Debye temperature, by material and method

wurtzite ZnO (P63mc)
- calculated, PBE0: 422 K
- calculated, DFT (LDA): 391.1 K
- calculated, r²SCAN+rVV10: 390 K
- calculated, rev-vdW-DF2: 393 K
- calculated, DFT (r2SCAN): 399.4 K
- calculated, SCAN: 420 K
- calculated, hybrid DFT (HSE06): 421.8 K
- calculated, B3LYP: 436 K
- measured: 419.1 K (wurtzite, 298 K, from elastic constants, Hill average of single-crystal elastic constants, ultrasonic pulse)
- measured: 400 K (wurtzite, 300 K)

rock-salt TiN (Fm-3m)
- calculated, hybrid DFT (HSE06): 967 K
- calculated, PBE0: 962 K
- calculated, BEEF-vdW: 908 K
- calculated, optPBE-vdW: 906.5 K
- calculated, DFT-PBE: 914.8 K
- calculated, revPBE: 906.8 K
- calculated, AM05: 945.3 K
- calculated, DFT-PBEsol: 945.1 K
- measured: 636 K (rock-salt (B1))

EuNi2P2 (I4/mmm)
- calculated, DFT (r2SCAN): 436 K
- measured: 276 K (single crystal, calorimetric, T^3 term of the heat capacity below 10 K)

CsBi2 (Fd-3m)
- calculated, MACE-MPA-0 (machine-learned potential): 121.1 K
- calculated, PET-OMAD-S (machine-learned potential): 129.2 K
- measured: 123 K (single crystal, calorimetric, low-temperature specific heat)